[PET-OMAD-S (machine-learned potential)] In2Ga2P3Bi (space group Cmm2): bulk modulus = 59 GPa
[SevenNet-l3i5 (machine-learned potential)] WGeSi (space group F222) (remark: doubtful: it relaxed to a cell whose proportions differ from the given one's by over 8%): bulk modulus = 192 GPa
[PET-OMAD-S (machine-learned potential)] ordered Ga0.5Al0.5Sb (space group I-42d): bulk modulus = 48 GPa
[SevenNet-l3i5 (machine-learned potential)] NaLuSb2O6 (space group R3): bulk modulus = 53 GPa
[r2SCAN] BaMoO4 (space group I41/amd): bulk modulus = 57 GPa; vs experimental value: BaMoO4 (scheelite, I41/a): bulk modulus = 56 GPa (high-pressure synchrotron powder X-ray diffraction)
[PBEsol] In2Ga3N5 (space group R3m): bulk modulus = 160 GPa
[MACE-MPA-0 (machine-learned potential)] ZrPtPd2 (space group P4/mmm): bulk modulus = 208 GPa
[r2SCAN] Ra2LaMoO6 (space group Fm-3m): bulk modulus = 134 GPa
[PBEsol] YIn2AlN4 (space group Pm): bulk modulus = 140 GPa
[PET-OMat-S (machine-learned potential)] InGa4Sb3Te3 (space group Pmm2): bulk modulus = 27 GPa
[PBEsol] Al4PN2Sb (space group Pm): bulk modulus = 107 GPa
[MACE-MPA-0 (machine-learned potential)] Fe3CoMn2 (space group P4/mmm): bulk modulus = 116 GPa